DFT results

aluminum telluride (P3̄m1), -2.4% uniaxial strain along [11-20]; PBE+D3(BJ); lattice parameter a: 3.974 Å; lattice parameter c: 9.808 Å; ρ: 5.491 g/cm³; mean nearest-neighbour distance: 2.727 Å; minimum first-shell distance around Al: 2.678 Å; longest center-to-vertex distance in the Al coordination polyhedron: 2.978 Å; vs lab value: unstrained Al2Te3 (hexagonal): density 4.5 g/cm³ (298 K)
YScIn₂N₄ (Pm), +3% biaxial strain in the (001) plane; r2SCAN; lattice parameter a: 5.903 Å; b: 3.439 Å; lattice parameter c: 10.76 Å; ρ: 6.476 g/cm³; mean nearest-neighbour distance: 2.346 Å; minimum first-shell distance around In: 2.324 Å
alpha-cristobalite germanium dioxide (P4₁2₁2), +1.6% biaxial strain in the (110) plane; PBEsol; lattice parameter a: 4.997 Å; lattice parameter c: 7.300 Å; ρ: 3.814 g/cm³; mean nearest-neighbour distance: 1.753 Å; minimum first-shell distance around O: 1.753 Å; longest center-to-vertex distance in the O coordination polyhedron: 1.757 Å; vs lab value: unstrained GeO2 (phase not stated): density 4.228 g/cm³ (298 K); unstrained GeO2 (α-cristobalite type, P41212): a = 4.99, c = 7.06 Å
PtCoNi₂Ge₂Si₂ (Pm); PBEsol; lattice parameter a: 5.286 Å; b: 3.416 Å; lattice parameter c: 5.824 Å; ρ: 9.045 g/cm³; mean nearest-neighbour distance: 2.312 Å; β (conventional cell): 90.60 deg
K2TaNbO6 (Pmm2); PBE; lattice parameter a: 4.012 Å; b: 8.026 Å; lattice parameter c: 4.105 Å; ρ: 5.628 g/cm³; mean nearest-neighbour distance: 2.119 Å
wurtzite indium phosphide (P6₃mc); r2SCAN; lattice parameter a: 4.169 Å; lattice parameter c: 6.845 Å; ρ: 4.699 g/cm³; mean nearest-neighbour distance: 2.556 Å; minimum first-shell distance around In: 2.556 Å; longest center-to-vertex distance in the In coordination polyhedron: 2.563 Å; vs lab value: InP (F-43m): density 4.79 g/cm³ (theoretical density); InP (P63mc): a = 4.142, c = 6.801 Å (nanostructure, X-ray diffraction)
NbWS₂Se₂ (Cm); PBE+D3(BJ); lattice parameter a: 12.20 Å; b: 3.297 Å; lattice parameter c: 5.722 Å; ρ: 7.284 g/cm³; mean nearest-neighbour distance: 2.460 Å; β (conventional cell): 98.96 deg
NaCu3Cr2F12 (Cmmm); PBE+U; lattice parameter a: 6.711 Å; b: 7.243 Å; lattice parameter c: 9.504 Å
Re₂O₄Cl₅ (P1); r2SCAN+rVV10; lattice parameter a: 5.539 Å; b: 5.925 Å; lattice parameter c: 7.726 Å; ρ: 4.349 g/cm³; mean nearest-neighbour distance: 1.960 Å; vs lab value: a = 5.78, b = 6.02 Å (crystal structure determination, on the paper's own axes)
EuFe₃Al₂ (P6/mmm); PBE+U; lattice parameter a: 9.060 Å; lattice parameter c: 4.144 Å
AlB₂N₃ (Cm), at 4 GPa; rev-vdW-DF2; lattice parameter a: 12.38 Å; b: 2.631 Å; lattice parameter c: 7.351 Å; ρ: 2.843 g/cm³; mean nearest-neighbour distance: 1.506 Å; minimum first-shell distance around Al: 1.762 Å
Nb₆CN₅ (P2/m); r2SCAN; lattice parameter a: 5.415 Å; b: 3.125 Å; lattice parameter c: 7.691 Å; ρ: 8.160 g/cm³; mean nearest-neighbour distance: 2.187 Å; β (conventional cell): 90.07 deg